Relaxed structures from a DFT study of interstitial Ta in GaSb (F-43m)

They can include metastable forms and reference structures, such as a clean host or a free molecule. Learned potentials proposed many of the starting structures, and made any amorphous part.

A periodic cell (Ga27Sb27Ta, net moment 1 μB), relaxed in r2SCAN+rVV10 with forces of up to 0.33 eV/Å left:
55
Lattice="9.157 0 -9.157 0 9.157 -9.157 9.157 9.157 0" pbc="T T T"
Sb 10.704 10.643 -16.873
Sb 16.75 16.703 -16.894
Sb 13.559 13.815 -16.688
Ga 12.213 9.168 -15.253
Ga 15.188 12.267 -15.275
Ga 18.266 15.234 -15.276
Sb 8.08 10.288 -14.21
Sb 10.727 7.544 -13.765
Sb 13.683 10.732 -13.726
Sb 10.614 13.797 -13.705
Sb 16.722 13.766 -13.726
Sb 13.701 16.885 -13.71
Ga 6.58 11.727 -12.741
Ga 9.114 3.121 -12.173
Ga 12.058 6.032 -12.176
Ga 6.061 6.158 -12.217
Ga 9.271 9.069 -12.18
Ga 15.2 9.185 -12.202
Ga 12.174 12.268 -12.206
Sb 7.419 13.589 -10.969
Sb 4.835 10.901 -10.941
Sb 7.548 7.732 -10.699
Sb 13.643 7.686 -10.673
Sb 16.718 10.729 -10.686
Sb 10.631 10.76 -10.69
Sb 13.688 13.808 -10.679
Sb 10.652 16.841 -10.715
Sb 10.44 4.717 -10.524
Ga 6.058 3.108 -9.162
Ga 12.093 3.062 -9.189
Ga 18.246 9.164 -9.217
Ga 6.034 9.289 -9.188
Ga 9.034 12.314 -9.22
Ga 15.183 6.061 -9.132
Ga 2.991 6.166 -9.147
Ga 12.148 9.24 -9.131
Ga 8.985 6.287 -9.035
Sb 7.539 4.637 -7.588
Sb 4.558 7.68 -7.646
Sb 10.61 7.762 -7.586
Sb 7.574 10.774 -7.64
Sb 13.7 10.764 -7.616
Sb 10.655 13.746 -7.645
Ga 9.282 3.155 -6.273
Ga 15.195 9.084 -6.247
Ga 9.123 9.321 -6.072
Ga 3.095 3.183 -6.012
Ga 6.063 6.169 -6.023
Ga 12.093 6.243 -6.026
Sb 7.605 7.746 -4.59
Sb 10.673 10.804 -4.54
Sb 4.863 4.443 -4.401
Ga 9.037 6.156 -3.051
Ga 3.063 0.145 -3.004
Ta 4.427 4.615 -1.484

A periodic cell (Ga27Sb27Ta, charge +1, net moment 2 μB), relaxed in r2SCAN+rVV10 with forces of up to 0.22 eV/Å left:
55
Lattice="9.157 0 -9.157 0 9.157 -9.157 9.157 9.157 0" pbc="T T T"
Ga 12.24 12.254 -18.259
Ga 15.3 15.278 -18.273
Sb 10.696 10.725 -16.764
Sb 16.804 16.839 -16.795
Sb 13.901 13.672 -16.709
Ga 18.273 15.267 -15.286
Ga 12.214 9.197 -15.246
Sb 10.688 7.616 -13.759
Sb 13.866 10.751 -13.843
Sb 16.706 13.671 -13.849
Sb 7.602 10.681 -13.724
Sb 10.474 13.8 -13.667
Ta 13.647 13.777 -13.709
Sb 13.715 16.841 -13.723
Ga 9.152 9.133 -12.27
Ga 12.205 6.112 -12.204
Ga 15.264 9.194 -12.201
Ga 18.274 12.235 -12.222
Ga 12.102 12.271 -12.188
Ga 6.08 6.122 -12.139
Sb 10.695 4.569 -10.69
Sb 7.665 7.591 -10.707
Sb 13.763 7.615 -10.691
Sb 10.735 10.612 -10.741
Sb 4.58 10.711 -10.665
Sb 16.779 10.712 -10.681
Sb 7.615 13.72 -10.639
Sb 13.688 13.77 -10.582
Sb 10.66 16.847 -10.647
Ga 9.154 6.039 -9.154
Ga 6.07 9.092 -9.222
Ga 12.271 9.13 -9.159
Ga 9.257 12.195 -9.246
Ga 9.159 0.075 -9.135
Ga 2.98 6.164 -9.101
Ga 15.258 12.191 -9.139
Sb 7.845 10.468 -7.825
Sb 10.722 7.575 -7.668
Sb 7.605 4.573 -7.616
Sb 4.577 7.646 -7.607
Sb 13.722 10.686 -7.616
Sb 10.658 13.727 -7.62
Ga 6.353 11.961 -6.347
Ga 6.109 0.004 -6.112
Ga 9.121 3.028 -6.104
Ga 3.051 3.064 -6.098
Ga 6.095 6.103 -6.093
Ga 12.087 6.084 -6.051
Ga 9.244 9.071 -6.071
Sb 4.572 4.586 -4.57
Sb 7.604 7.653 -4.578
Sb 10.667 10.708 -4.585
Ga 3.02 0.043 -3.019
Ga 6.099 3.065 -3.045
Ga 9.065 6.196 -2.937

A periodic cell (Ga27Sb27Ta, net moment 1 μB), relaxed in r2SCAN+rVV10 with forces of up to 0.13 eV/Å left:
55
Lattice="9.157 0 -9.157 0 9.157 -9.157 9.157 9.157 0" pbc="T T T"
Sb 10.676 10.712 -16.77
Sb 13.806 13.741 -16.813
Sb 16.79 16.824 -16.784
Ga 12.204 9.204 -15.244
Ga 12.237 15.294 -15.216
Sb 16.819 13.754 -13.775
Sb 10.685 7.632 -13.748
Sb 7.623 10.708 -13.723
Sb 13.729 10.761 -13.722
Sb 10.632 13.749 -13.66
Ta 13.718 13.77 -13.732
Sb 13.725 16.932 -13.722
Ga 12.198 6.114 -12.196
Ga 9.115 9.118 -12.242
Ga 15.25 9.2 -12.204
Ga 18.293 12.217 -12.206
Ga 15.201 15.285 -12.244
Ga 12.091 12.204 -12.094
Ga 9.138 15.284 -12.149
Sb 10.676 4.578 -10.678
Sb 7.59 7.591 -10.705
Sb 13.752 7.631 -10.684
Sb 4.56 10.707 -10.665
Sb 16.776 10.705 -10.676
Sb 7.633 13.727 -10.658
Sb 10.657 16.825 -10.661
Sb 10.642 10.582 -10.645
Sb 13.664 13.745 -10.63
Ga 9.141 6.098 -9.15
Ga 6.054 9.121 -9.179
Ga 15.247 12.217 -9.159
Ga 6.148 15.287 -9.152
Ga 9.148 0.04 -9.141
Ga 12.202 3.07 -9.131
Ga 12.242 9.12 -9.119
Ga 9.152 12.189 -9.148
Ga 12.146 15.285 -9.142
Sb 7.656 10.584 -7.655
Sb 7.612 4.579 -7.615
Sb 4.543 7.634 -7.611
Sb 10.699 7.591 -7.602
Sb 13.726 10.708 -7.625
Sb 10.664 13.727 -7.631
Ga 6.213 12.2 -6.192
Ga 6.121 0.05 -6.123
Ga 3.044 3.069 -6.092
Ga 9.155 3.065 -6.088
Ga 6.09 6.115 -6.096
Ga 9.177 9.114 -6.058
Ga 9.153 15.281 -6.143
Sb 4.568 4.59 -4.565
Sb 10.664 10.707 -4.574
Sb 7.609 7.63 -4.548
Ga 3.005 0.05 -3.017
Ga 6.091 3.067 -3.037

A periodic cell (Ga27Sb27Ta, charge +1, net moment 2 μB), relaxed in HSE06 with forces of up to 0.11 eV/Å left:
55
Lattice="9.157 0 -9.157 0 9.157 -9.157 9.157 9.157 0" pbc="T T T"
Ga 12.199 12.195 -18.296
Ga 15.274 15.261 -18.291
Ga 18.307 18.309 -18.309
Sb 10.676 10.676 -16.79
Sb 13.763 13.697 -16.762
Sb 16.787 16.795 -16.787
Ga 12.201 9.166 -15.271
Ga 9.175 12.198 -15.267
Sb 13.758 10.706 -13.76
Sb 16.812 13.703 -13.768
Sb 10.693 7.617 -13.75
Sb 7.636 10.706 -13.734
Sb 10.693 13.726 -13.716
Ta 13.725 13.778 -13.717
Sb 13.722 16.94 -13.732
Ga 9.136 9.123 -12.256
Ga 15.274 9.166 -12.203
Ga 9.164 15.273 -12.191
Ga 15.216 15.317 -12.228
Ga 12.158 12.153 -12.111
Sb 10.691 4.564 -10.689
Sb 7.625 7.605 -10.701
Sb 13.753 7.615 -10.691
Sb 10.649 10.608 -10.666
Sb 4.58 10.707 -10.677
Sb 16.789 10.678 -10.677
Sb 7.631 13.742 -10.679
Sb 10.672 16.8 -10.674
Sb 13.7 13.723 -10.623
Ga 9.146 6.06 -9.171
Ga 6.068 9.118 -9.189
Ga 12.254 9.134 -9.153
Ga 9.17 12.216 -9.176
Ga 15.274 12.187 -9.154
Ga 3.017 6.124 -9.142
Sb 10.668 7.626 -7.665
Sb 7.686 10.595 -7.705
Sb 7.628 4.568 -7.621
Sb 4.571 7.623 -7.62
Sb 13.728 10.699 -7.631
Sb 10.671 13.735 -7.631
Ga 6.233 12.126 -6.187
Ga 6.136 0.042 -6.139
Ga 3.051 3.066 -6.103
Ga 6.104 6.097 -6.102
Ga 12.216 6.224 -6.096
Ga 9.177 9.129 -6.078
Ga 9.147 15.269 -6.123
Sb 4.578 4.583 -4.578
Sb 7.626 7.622 -4.574
Sb 10.675 10.702 -4.587
Ga 6.106 3.066 -3.051
Ga 3.054 6.098 -3.051
Ga 3.004 0.051 -3.01
Ga 9.149 12.187 -3.04

A periodic cell (Ga27Sb27Ta, net moment 1 μB), relaxed in HSE06:
55
Lattice="9.157 0 -9.157 0 9.157 -9.157 9.157 9.157 0" pbc="T T T"
Ga 12.264 12.271 -18.23
Ga 15.269 15.249 -18.236
Sb 10.699 10.73 -16.764
Sb 16.787 16.832 -16.78
Sb 13.936 13.616 -16.644
Ga 18.239 15.246 -15.259
Ga 12.237 9.227 -15.231
Ga 9.151 12.213 -15.248
Ga 12.155 15.295 -15.143
Sb 13.895 10.825 -13.887
Sb 16.656 13.618 -13.91
Sb 10.695 7.615 -13.78
Sb 7.618 10.699 -13.733
Ta 13.677 13.782 -13.693
Sb 13.697 16.94 -13.704
Sb 10.535 13.787 -13.647
Ga 9.142 9.114 -12.277
Ga 12.195 6.113 -12.195
Ga 15.239 9.227 -12.231
Ga 18.238 12.263 -12.25
Ga 15.128 15.285 -12.174
Ga 12.136 12.275 -12.139
Sb 7.629 7.547 -10.758
Sb 10.693 4.544 -10.688
Sb 13.782 7.612 -10.695
Sb 10.737 10.591 -10.748
Sb 4.573 10.723 -10.652
Sb 16.771 10.723 -10.688
Sb 7.612 13.73 -10.633
Sb 10.647 16.856 -10.643
Sb 13.654 13.779 -10.535
Ga 6.064 9.051 -9.259
Ga 9.264 12.183 -9.264
Ga 9.155 6.056 -9.169
Ga 12.273 9.115 -9.154
Ga 9.14 0.079 -9.126
Ga 2.954 6.166 -9.086
Ga 15.247 12.205 -9.144
Sb 7.898 10.379 -7.898
Sb 7.616 4.572 -7.618
Sb 10.747 7.548 -7.649
Sb 4.562 7.648 -7.606
Sb 13.722 10.697 -7.62
Sb 10.63 13.73 -7.612
Ga 6.448 11.89 -6.429
Ga 6.102 0.029 -6.11
Ga 3.039 3.068 -6.099
Ga 6.098 6.106 -6.098
Ga 9.263 9.045 -6.069
Sb 4.567 4.591 -4.567
Sb 7.604 7.651 -4.564
Sb 10.646 10.723 -4.577
Ga 2.995 0.081 -3
Ga 6.102 3.066 -3.041
Ga 9.085 6.175 -2.95

A periodic cell (Ga27Sb27Ta, charge -1), relaxed in HSE06 with forces of up to 0.22 eV/Å left:
55
Lattice="9.157 0 -9.157 0 9.157 -9.157 9.157 9.157 0" pbc="T T T"
Sb 10.702 10.641 -16.868
Sb 16.731 16.691 -16.915
Sb 13.547 13.83 -16.654
Ga 12.212 9.161 -15.252
Ga 15.177 12.276 -15.278
Ga 18.273 15.256 -15.284
Sb 8.133 10.221 -14.277
Sb 10.743 7.545 -13.747
Sb 13.687 10.738 -13.727
Sb 10.592 13.809 -13.697
Sb 16.734 13.76 -13.73
Sb 13.692 16.88 -13.71
Ga 6.646 11.677 -12.815
Ga 9.137 3.135 -12.165
Ga 6.067 6.156 -12.221
Ga 9.267 9.063 -12.189
Ga 15.191 9.204 -12.189
Ga 12.159 12.271 -12.211
Ga 12.131 6.109 -12.113
Sb 4.862 10.964 -11.006
Sb 7.376 13.518 -11.009
Sb 7.551 7.728 -10.687
Sb 16.732 10.743 -10.691
Sb 10.609 10.77 -10.688
Sb 13.684 13.809 -10.679
Sb 10.652 16.835 -10.739
Sb 13.635 7.778 -10.629
Sb 10.501 4.696 -10.525
Ga 6.062 3.112 -9.155
Ga 12.145 3.058 -9.151
Ga 15.109 6.081 -9.152
Ga 18.247 9.155 -9.216
Ga 6.006 9.321 -9.231
Ga 9.008 12.329 -9.243
Ga 2.987 6.171 -9.141
Ga 9.017 6.257 -9.063
Ga 12.118 9.28 -9.11
Sb 7.561 10.781 -7.653
Sb 7.543 4.651 -7.583
Sb 4.583 7.679 -7.648
Sb 10.595 7.764 -7.584
Sb 13.694 10.772 -7.603
Sb 10.651 13.729 -7.646
Ga 9.279 3.149 -6.271
Ga 15.199 9.065 -6.259
Ga 9.091 9.314 -6.067
Ga 3.1 3.183 -6
Ga 6.029 6.125 -5.985
Ga 12.081 6.243 -6.021
Sb 7.581 7.73 -4.571
Sb 10.669 10.793 -4.544
Sb 4.866 4.369 -4.358
Ga 3.085 0.161 -2.995
Ga 8.993 6.12 -3.02
Ta 4.447 4.629 -1.468

A periodic cell (Ga27Sb27Ta, charge +3), relaxed in HSE06:
55
Lattice="9.157 0 -9.157 0 9.157 -9.157 9.157 9.157 0" pbc="T T T"
Sb 10.649 10.66 -16.797
Sb 13.734 13.703 -16.756
Sb 16.775 16.796 -16.773
Ga 9.173 6.151 -15.282
Ga 12.17 9.173 -15.27
Sb 10.687 7.641 -13.714
Sb 7.619 10.733 -13.711
Sb 13.711 10.746 -13.734
Sb 10.685 13.705 -13.721
Ta 13.702 13.694 -13.746
Sb 16.842 13.714 -13.739
Sb 13.726 16.958 -13.716
Ga 9.101 9.133 -12.252
Ga 15.22 15.322 -12.257
Ga 9.165 3.013 -12.15
Ga 12.203 6.109 -12.2
Ga 15.266 9.177 -12.189
Ga 12.096 12.167 -12.043
Sb 10.69 4.587 -10.677
Sb 7.616 7.618 -10.664
Sb 13.722 7.637 -10.687
Sb 4.577 10.734 -10.672
Sb 16.79 10.665 -10.663
Sb 7.615 13.754 -10.678
Sb 10.671 16.796 -10.673
Sb 10.593 10.591 -10.613
Sb 13.712 13.707 -10.635
Ga 9.131 6.053 -9.161
Ga 6.029 9.136 -9.181
Ga 9.137 18.282 -9.151
Ga 6.142 3.015 -9.135
Ga 12.16 3.023 -9.135
Ga 3.021 6.146 -9.138
Ga 15.266 6.138 -9.142
Ga 12.256 9.149 -9.125
Ga 9.143 12.268 -9.148
Sb 10.631 7.64 -7.668
Sb 7.673 10.596 -7.699
Sb 7.613 4.587 -7.605
Sb 4.567 7.638 -7.601
Sb 13.713 10.723 -7.617
Sb 10.681 13.746 -7.622
Ga 6.263 12.171 -6.172
Ga 6.149 0.071 -6.143
Ga 9.151 3.021 -6.131
Ga 3.054 3.092 -6.086
Ga 6.092 6.109 -6.091
Ga 12.216 6.271 -6.07
Ga 9.171 9.15 -6.045
Sb 4.567 4.611 -4.569
Sb 7.61 7.637 -4.577
Sb 10.677 10.724 -4.586
Ga 2.982 0.074 -2.984
Ga 6.083 3.097 -3.05
Ga 9.149 6.139 -3.031

A periodic cell (Ga27Sb27Ta, charge +3, net moment 2 μB), relaxed in HSE06:
55
Lattice="9.157 0 -9.157 0 9.157 -9.157 9.157 9.157 0" pbc="T T T"
Ga 9.147 9.155 -18.302
Sb 10.66 10.686 -16.788
Sb 13.741 13.724 -16.804
Sb 16.786 16.812 -16.785
Ga 9.16 6.148 -15.289
Ga 12.17 9.171 -15.278
Sb 10.685 7.633 -13.722
Sb 7.607 10.717 -13.717
Sb 13.721 10.727 -13.73
Sb 10.647 13.728 -13.712
Ta 13.718 13.669 -13.733
Sb 16.805 13.734 -13.734
Sb 13.73 16.856 -13.72
Ga 9.121 9.149 -12.262
Ga 9.161 3.026 -12.162
Ga 12.206 6.107 -12.205
Ga 6.134 6.189 -12.159
Ga 15.279 9.173 -12.173
Ga 12.068 12.186 -12.062
Sb 10.681 4.595 -10.686
Sb 13.726 7.633 -10.688
Sb 4.573 10.717 -10.686
Sb 16.79 10.682 -10.66
Sb 7.615 13.749 -10.679
Sb 10.664 16.812 -10.665
Sb 7.653 7.663 -10.634
Sb 10.612 10.593 -10.616
Sb 13.713 13.731 -10.645
Ga 12.161 3.032 -9.157
Ga 15.288 6.148 -9.154
Ga 6.027 9.151 -9.168
Ga 6.133 3.027 -9.133
Ga 3.003 6.147 -9.136
Ga 9.144 6.056 -9.148
Ga 12.259 9.149 -9.126
Ga 9.146 12.261 -9.148
Sb 10.639 7.654 -7.658
Sb 7.678 10.593 -7.682
Sb 7.608 4.594 -7.61
Sb 4.567 7.631 -7.606
Sb 13.716 10.713 -7.611
Sb 10.677 13.742 -7.615
Ga 6.236 12.185 -6.221
Ga 6.134 0.039 -6.131
Ga 9.136 3.032 -6.129
Ga 3.052 3.082 -6.086
Ga 6.087 6.107 -6.087
Ga 12.168 6.201 -6.127
Ga 9.17 9.149 -6.037
Sb 4.567 4.6 -4.568
Sb 7.606 7.634 -4.57
Sb 10.682 10.714 -4.579
Ga 3.002 0.04 -3.003
Ga 6.086 3.085 -3.049
Ga 9.138 6.15 -3.006

A periodic cell (Ga27Sb27Ta, charge +1), relaxed in HSE06:
55
Lattice="9.157 0 -9.157 0 9.157 -9.157 9.157 9.157 0" pbc="T T T"
Ga 12.22 12.234 -18.286
Sb 10.69 10.712 -16.785
Sb 13.85 13.696 -16.771
Sb 16.8 16.822 -16.794
Ga 12.217 9.213 -15.249
Ga 12.2 15.281 -15.171
Sb 10.702 7.626 -13.76
Sb 13.781 10.821 -13.777
Ta 13.745 13.71 -13.764
Sb 16.785 13.7 -13.827
Sb 7.625 10.696 -13.729
Sb 10.58 13.723 -13.675
Sb 13.723 16.929 -13.729
Ga 9.123 9.102 -12.26
Ga 15.26 9.21 -12.218
Ga 18.295 12.223 -12.215
Ga 15.164 15.268 -12.223
Ga 12.074 12.261 -12.076
Ga 9.129 15.294 -12.141
Sb 10.693 4.574 -10.691
Sb 7.604 7.568 -10.723
Sb 13.766 7.623 -10.701
Sb 10.676 10.555 -10.679
Sb 4.575 10.716 -10.674
Sb 16.789 10.708 -10.687
Sb 7.639 13.719 -10.657
Sb 10.664 16.825 -10.665
Sb 13.675 13.726 -10.585
Ga 9.152 6.074 -9.166
Ga 6.045 9.086 -9.218
Ga 9.195 12.169 -9.19
Ga 9.156 0.04 -9.15
Ga 6.12 3.035 -9.141
Ga 12.265 9.103 -9.13
Ga 6.153 15.277 -9.145
Ga 12.141 15.295 -9.126
Sb 7.737 10.491 -7.74
Sb 7.62 4.581 -7.623
Sb 4.556 7.633 -7.608
Sb 10.716 7.565 -7.627
Sb 13.728 10.698 -7.629
Sb 10.658 13.72 -7.636
Ga 6.336 12.123 -6.31
Ga 6.132 0.039 -6.133
Ga 9.138 3.033 -6.122
Ga 3.052 3.067 -6.104
Ga 6.099 6.103 -6.099
Ga 9.221 9.08 -6.055
Ga 9.15 15.276 -6.143
Sb 4.576 4.585 -4.576
Sb 7.612 7.631 -4.561
Sb 10.671 10.711 -4.583
Ga 3.055 6.105 -3.052
Ga 3.007 0.056 -3.011
Ga 6.105 3.067 -3.049

A periodic cell (Ga27Sb27Ta, charge +2, net moment 3 μB), relaxed in DD-RSH-CAM:
55
Lattice="9.157 0 -9.157 0 9.157 -9.157 9.157 9.157 0" pbc="T T T"
Sb 10.665 10.684 -16.786
Sb 13.728 13.746 -16.79
Sb 16.78 16.805 -16.781
Ga 9.148 6.134 -15.277
Ga 12.172 9.158 -15.275
Sb 10.679 7.629 -13.727
Sb 7.612 10.709 -13.725
Sb 13.724 10.673 -13.725
Sb 10.667 13.749 -13.722
Ta 13.725 13.742 -13.727
Sb 16.787 13.749 -13.726
Sb 13.724 16.822 -13.724
Ga 9.148 3.037 -12.177
Ga 12.205 6.107 -12.205
Ga 9.145 9.164 -12.249
Ga 15.277 9.157 -12.172
Ga 6.162 6.199 -12.127
Ga 12.124 12.144 -12.119
Sb 10.681 4.588 -10.684
Sb 13.727 7.628 -10.682
Sb 4.569 10.708 -10.682
Sb 16.785 10.684 -10.665
Sb 7.614 13.747 -10.679
Sb 13.722 13.747 -10.661
Sb 10.671 16.805 -10.671
Sb 7.673 7.692 -10.619
Sb 10.625 10.638 -10.627
Ga 9.147 0 -9.147
Ga 6.116 3.035 -9.144
Ga 12.176 3.038 -9.149
Ga 3.014 6.133 -9.143
Ga 9.145 6.059 -9.146
Ga 15.278 6.135 -9.15
Ga 6.043 9.164 -9.146
Ga 12.248 9.163 -9.146
Ga 9.146 12.256 -9.147
Sb 10.619 7.689 -7.675
Sb 7.666 10.639 -7.668
Sb 7.609 4.584 -7.608
Sb 4.563 7.628 -7.611
Sb 13.722 10.707 -7.611
Sb 10.676 13.746 -7.614
Ga 12.134 6.202 -6.166
Ga 6.175 12.144 -6.168
Ga 6.118 0.02 -6.117
Ga 9.15 3.039 -6.114
Ga 3.048 3.073 -6.087
Ga 6.088 6.106 -6.086
Ga 9.147 9.162 -6.046
Sb 4.567 4.592 -4.567
Sb 7.612 7.629 -4.564
Sb 10.678 10.708 -4.571
Ga 3.018 0.022 -3.02
Ga 6.089 3.073 -3.048
Ga 9.146 6.134 -3.015

A periodic cell (Ga27Sb27Ta, charge +1, net moment 2 μB), relaxed in DD-RSH-CAM with forces of up to 0.10 eV/Å left:
55
Lattice="9.157 0 -9.157 0 9.157 -9.157 9.157 9.157 0" pbc="T T T"
Ga 12.2 12.197 -18.294
Ga 15.27 15.259 -18.288
Ga 18.307 18.308 -18.309
Sb 10.676 10.676 -16.79
Sb 13.76 13.698 -16.755
Sb 16.786 16.794 -16.787
Ga 12.202 9.169 -15.269
Ga 9.177 12.2 -15.266
Ga 18.302 15.269 -15.277
Sb 10.695 7.616 -13.751
Sb 13.756 10.713 -13.759
Sb 16.806 13.707 -13.765
Sb 7.636 10.709 -13.735
Sb 10.701 13.726 -13.718
Ta 13.727 13.774 -13.719
Sb 13.722 16.932 -13.731
Ga 9.135 9.121 -12.26
Ga 6.067 6.165 -12.221
Ga 15.271 9.169 -12.205
Ga 18.304 12.19 -12.197
Ga 9.166 15.271 -12.195
Ga 12.153 12.146 -12.107
Sb 10.693 4.563 -10.69
Sb 7.631 7.608 -10.696
Sb 13.755 7.614 -10.692
Sb 10.643 10.6 -10.661
Sb 4.58 10.709 -10.676
Sb 16.789 10.677 -10.677
Sb 7.631 13.745 -10.679
Sb 10.673 16.799 -10.676
Sb 13.702 13.725 -10.631
Ga 9.145 6.056 -9.171
Ga 6.065 9.116 -9.189
Ga 12.256 9.134 -9.152
Ga 9.171 12.218 -9.177
Ga 15.274 12.189 -9.157
Ga 12.175 15.28 -9.144
Sb 10.661 7.628 -7.672
Sb 7.691 10.588 -7.711
Sb 7.627 4.566 -7.62
Sb 4.569 7.623 -7.618
Sb 13.729 10.701 -7.631
Sb 10.67 13.736 -7.63
Ga 6.239 12.122 -6.191
Ga 6.136 0.041 -6.137
Ga 3.051 3.067 -6.103
Ga 6.104 6.097 -6.101
Ga 12.21 6.229 -6.103
Ga 9.178 9.127 -6.076
Sb 4.578 4.583 -4.578
Sb 7.625 7.622 -4.572
Sb 10.674 10.704 -4.587
Ga 6.105 3.067 -3.051
Ga 3.055 6.098 -3.051
Ga 3.005 0.051 -3.011

A periodic cell (Ga27Sb27Ta, net moment 1 μB), relaxed in DD-RSH-CAM:
55
Lattice="9.157 0 -9.157 0 9.157 -9.157 9.157 9.157 0" pbc="T T T"
Ga 12.265 12.277 -18.226
Ga 15.265 15.251 -18.233
Sb 10.703 10.73 -16.764
Sb 16.789 16.834 -16.782
Sb 13.929 13.624 -16.636
Ga 18.234 15.247 -15.254
Ga 12.238 9.23 -15.225
Ga 9.155 12.213 -15.248
Ga 12.152 15.296 -15.154
Sb 13.89 10.832 -13.882
Sb 16.647 13.625 -13.903
Sb 10.696 7.614 -13.782
Sb 7.617 10.701 -13.736
Ta 13.679 13.778 -13.694
Sb 13.699 16.929 -13.706
Sb 10.545 13.785 -13.648
Ga 9.141 9.113 -12.283
Ga 12.194 6.113 -12.195
Ga 15.232 9.23 -12.232
Ga 18.234 12.269 -12.25
Ga 15.139 15.287 -12.17
Ga 12.135 12.261 -12.137
Sb 7.638 7.551 -10.754
Sb 10.695 4.541 -10.689
Sb 13.784 7.611 -10.697
Sb 10.736 10.579 -10.747
Sb 4.57 10.728 -10.651
Sb 16.771 10.722 -10.691
Sb 7.61 13.732 -10.629
Sb 10.649 16.856 -10.645
Sb 13.655 13.777 -10.544
Ga 6.058 9.049 -9.262
Ga 9.268 12.184 -9.267
Ga 9.154 6.051 -9.169
Ga 12.277 9.114 -9.153
Ga 9.142 0.081 -9.127
Ga 2.955 6.165 -9.088
Ga 15.248 12.206 -9.148
Sb 7.904 10.369 -7.905
Sb 10.743 7.55 -7.659
Sb 7.615 4.569 -7.617
Sb 4.559 7.649 -7.602
Sb 13.723 10.699 -7.62
Sb 10.626 13.732 -7.609
Ga 6.45 11.889 -6.43
Ga 6.102 0.026 -6.11
Ga 3.039 3.07 -6.098
Ga 6.098 6.106 -6.098
Ga 9.266 9.043 -6.064
Sb 4.567 4.592 -4.567
Sb 7.6 7.652 -4.562
Sb 10.645 10.727 -4.574
Ga 2.998 0.08 -3.003
Ga 6.102 3.067 -3.042
Ga 9.086 6.173 -2.952

A periodic cell (Ga27Sb27Ta, charge -1), relaxed in DD-RSH-CAM:
55
Lattice="9.157 0 -9.157 0 9.157 -9.157 9.157 9.157 0" pbc="T T T"
Sb 10.705 10.633 -16.871
Sb 16.736 16.692 -16.914
Sb 13.542 13.83 -16.666
Ga 12.215 9.162 -15.251
Ga 15.174 12.28 -15.284
Ga 18.272 15.252 -15.284
Sb 8.143 10.211 -14.285
Sb 10.742 7.543 -13.755
Sb 13.69 10.738 -13.728
Sb 10.589 13.808 -13.691
Sb 16.735 13.759 -13.731
Sb 13.692 16.882 -13.704
Ga 6.649 11.676 -12.813
Ga 9.143 3.139 -12.162
Ga 6.068 6.154 -12.221
Ga 9.272 9.062 -12.181
Ga 15.189 9.197 -12.189
Ga 12.163 12.271 -12.212
Ga 12.132 6.104 -12.132
Sb 4.851 10.963 -10.995
Sb 7.369 13.529 -11.002
Sb 7.547 7.731 -10.689
Sb 16.732 10.742 -10.695
Sb 10.609 10.778 -10.685
Sb 13.684 13.809 -10.678
Sb 10.651 16.835 -10.735
Sb 13.632 7.764 -10.631
Sb 10.512 4.701 -10.523
Ga 12.146 3.045 -9.156
Ga 6.064 3.112 -9.158
Ga 15.122 6.082 -9.151
Ga 18.244 9.155 -9.219
Ga 6 9.32 -9.226
Ga 9.003 12.336 -9.24
Ga 2.987 6.173 -9.14
Ga 9.012 6.257 -9.062
Ga 12.12 9.278 -9.112
Sb 7.56 10.779 -7.652
Sb 7.536 4.65 -7.579
Sb 4.58 7.679 -7.646
Sb 10.595 7.762 -7.584
Sb 13.692 10.778 -7.603
Sb 10.653 13.73 -7.647
Ga 9.283 3.153 -6.276
Ga 15.192 9.066 -6.261
Ga 9.094 9.314 -6.068
Ga 3.098 3.188 -5.996
Ga 6.024 6.131 -5.983
Ga 12.081 6.243 -6.019
Sb 7.584 7.733 -4.574
Sb 10.669 10.792 -4.543
Sb 4.861 4.379 -4.354
Ga 3.081 0.16 -2.988
Ga 8.991 6.125 -3.015
Ta 4.458 4.621 -1.479

A periodic cell (Ga27Sb27Ta, charge +3), relaxed in DD-RSH-CAM:
55
Lattice="9.157 0 -9.157 0 9.157 -9.157 9.157 9.157 0" pbc="T T T"
Ga 12.162 12.182 -18.288
Sb 10.648 10.657 -16.8
Sb 16.772 16.792 -16.771
Sb 13.731 13.704 -16.749
Ga 9.172 6.149 -15.28
Ga 12.172 9.177 -15.267
Ga 9.155 12.179 -15.287
Sb 10.688 7.641 -13.715
Sb 7.618 10.737 -13.711
Sb 13.71 10.752 -13.735
Sb 10.692 13.706 -13.725
Ta 13.704 13.695 -13.745
Sb 16.838 13.718 -13.736
Sb 13.726 16.96 -13.714
Ga 9.097 9.132 -12.255
Ga 15.225 15.329 -12.254
Ga 9.162 3.014 -12.151
Ga 12.204 6.11 -12.199
Ga 15.263 9.181 -12.193
Ga 12.091 12.162 -12.039
Sb 10.693 4.584 -10.678
Sb 7.62 7.618 -10.659
Sb 13.725 7.636 -10.688
Sb 4.576 10.738 -10.673
Sb 16.79 10.662 -10.662
Sb 7.615 13.756 -10.68
Sb 10.671 16.792 -10.675
Sb 10.586 10.582 -10.607
Sb 13.717 13.71 -10.641
Ga 9.13 6.047 -9.162
Ga 6.024 9.135 -9.184
Ga 9.136 18.276 -9.151
Ga 6.141 3.016 -9.139
Ga 3.026 6.144 -9.141
Ga 15.261 6.133 -9.138
Ga 12.259 9.149 -9.123
Ga 9.143 12.271 -9.148
Sb 10.625 7.64 -7.675
Sb 7.678 10.586 -7.706
Sb 7.612 4.584 -7.603
Sb 4.566 7.638 -7.599
Sb 13.714 10.726 -7.616
Sb 10.683 13.748 -7.622
Ga 6.269 12.165 -6.176
Ga 6.149 0.072 -6.143
Ga 3.055 3.095 -6.086
Ga 6.093 6.111 -6.091
Ga 12.212 6.279 -6.074
Ga 9.173 9.15 -6.043
Sb 4.566 4.614 -4.57
Sb 7.609 7.637 -4.575
Sb 10.677 10.727 -4.586
Ga 6.082 3.1 -3.05
Ga 2.981 0.075 -2.983
Ga 9.153 6.136 -3.036
